DFT results

TiAuAl (F-43m), (110) face, 6.4 Å thin film / PET-OMAD-S (machine-learned potential) / surface energy: 1.86 J/m2
ZrNi2Si2 (I4/mmm), Cu replacing Ni, sublattice concentration 1/10 / BLYP (remark: doubtful: it includes the strain energy of another functional's geometry) / substitution energy: 0.78 eV
AlGa3PAs2Sb (P1) / PET-OMat-S (machine-learned potential) / formation energy: -0.31 eV/atom
ReO3-type WO3, Cu replacing W, doped with 6.25% copper / HSE06 / computed widest gap near the Fermi level: 1.104 eV / computed gap between filled and empty levels: 0.319 eV / largest spin moment on one atom: 1.182 μB [observed: WO3 (P21/c): band gap 2.8 eV (n-type)]
FePd3Cu (Cmcm), (100) face, 7.8 Å thin film / PBEsol / magnetic moment: 0.83 μB/atom
K2HgTe2 (C2/m), (010) face, 10.6 Å thin film / PBEsol+D3 / ionization potential: 4.66 eV
CdSeO4 (Pmn2_1), (100) face, 13.1 Å thin film / r²SCAN / electron affinity: 5.49 eV
MoCoNi2, slab model of the (001) surface, ~8 Å thick ({0001} of the parent hexagonal lattice), outermost Co replaced by Ir / PBEsol / mean distance to the nearest neighbour: 2.465 Å / height between the outermost atoms: 6.360 Å / distance from a replaced site to the nearest atom of the rest of the film: 2.478 Å
FeRhCu2 (I-4m2), (100) face, 7.3 Å thin film / r²SCAN / mean distance to the nearest neighbour: 2.529 Å / distance between the film's outermost nuclei: 5.623 Å / shortest distance between two atoms: 2.500 Å
ScPtAgZn (F-43m) / SCAN+rVV10 (remark: doubtful: it includes the strain energy of another functional's geometry) / formation energy: -0.70 eV/atom
LaRhSn3 (I4mm) / PBEsol / bulk modulus: 85 GPa
Mg2PN3 (Cmc21), Fe substituting for P, 1 in 6 / LDA (remark: doubtful: it includes the strain energy of another functional's geometry) / substitution energy: 4.04 eV
WMo3S7Te (Pm), Bi substituting for Mo (site 2 of 3), 1 in 12 / r2SCAN+D3(BJ) / substitution energy: 5.85 eV
RhAgTe4 (P2/m), neutral vacancy on the Te sublattice (3-fold site), 24 atoms per supercell, pure elements as reference / PBEsol / formation energy: 1.48 eV
Ir7Rh3 (P-1), Pt replacing Rh (next to 12 Ir), sublattice concentration 1/9 / EV93 / density of states within about 0.4 eV of the Fermi level: 1.117 states/eV per atom
Zr2Ni7 (C2/m), (001) face, 17.9 Å thin film / BEEF-vdW / density of states within about 0.2 eV of the Fermi level: 0.976 states/eV per atom
MnFe2CoNi2 (P4/mmm), (110) face, 6.9 Å thin film / MEAM (force field) / surface energy: 2.01 J/m2
BaBr2F8 (I-4), S replacing F (site 2 of 4), sublattice concentration 1/32 / HSE06 (remark: doubtful) / computed widest gap near the Fermi level: 2.530 eV
RbCdBiBrCl5 (P1) / r²SCAN / energy of mixing from RbCdBiBr6 and RbCdBiCl6 in the P312 structure: -0.433 meV/atom
Pd2AgZn (P4/mmm), neutral vacancy on the Ag sublattice, 32 atoms per supercell, pure elements as reference / r2SCAN+D3(BJ) / formation energy: 1.65 eV
Mn2IrSi (F-43m), (110) face, 8.1 Å thin film / PBEsol (remark: doubtful) / mean distance to the nearest neighbour: 2.442 Å / distance between the film's outermost nuclei: 6.567 Å / shortest distance between two atoms: 2.387 Å
Ba2Ga2Al2Se5S3 (P1) / r²SCAN / mean distance from Se to its 2 nearest neighbours: 2.409 Å
Ta5Pd (P4/mmm), (101) face, 12.4 Å thin film / r²SCAN / mean distance to the nearest neighbour: 2.737 Å / distance between the film's outermost nuclei: 11.04 Å / shortest distance between two atoms: 2.617 Å
Ga2Al6As5Sb3 (Cm), neutral vacancy on the As sublattice (site 3 of 5), supercell of 32 atoms / r2SCAN+D4 (remark: doubtful) / net spin moment of the cell: 0.333 μB / largest spin moment on one atom: 0.064 μB
ScZnCrO4 (Imma) / HSE06 / computed widest gap near the Fermi level: 4.435 eV / computed gap between filled and empty levels: 4.435 eV / largest spin moment on one atom: 2.604 μB
TaNb2W2Mo (Amm2), neutral vacancy on the Mo sublattice, 24 atoms per supercell, pure elements as reference / HSE06 (remark: doubtful: it includes the strain energy of another functional's geometry) / formation energy: 4.10 eV
Mo2S2SeTe (C2/m) / r2SCAN+rVV10 / computed smallest direct gap: 1.393 eV
Ti6Ni2N (C2/m), (100) face, 10.1 Å thin film / r²SCAN / mean distance to the nearest neighbour: 2.218 Å / distance between the film's outermost nuclei: 10.26 Å / shortest distance between two atoms: 2.041 Å
WMoSe2Te2 (Cm), 2D sheet, 3 monolayers / r2SCAN-L (remark: doubtful) / electron affinity: 3.80 eV
Cu7Si (Fm-3m), neutral vacancy on the Cu sublattice (next to 12 Cu), in the silicon-rich limit, using a cell of 32 atoms / HSE06 (remark: doubtful: it includes the strain energy of another functional's geometry) / formation energy: 0.43 eV
chalcopyrite MgSiAs2 (I-42d) / r2SCAN+rVV10 / computed widest gap near the Fermi level: 1.479 eV / computed gap between filled and empty levels: 1.479 eV [observed: band gap 1.83 eV]
MgCu2SiS3Se (Cm), Cl replacing S (site 1 of 2), sublattice concentration 1/15 / r²SCAN / net spin moment of the cell: 1 μB / largest spin moment on one atom: 0.263 μB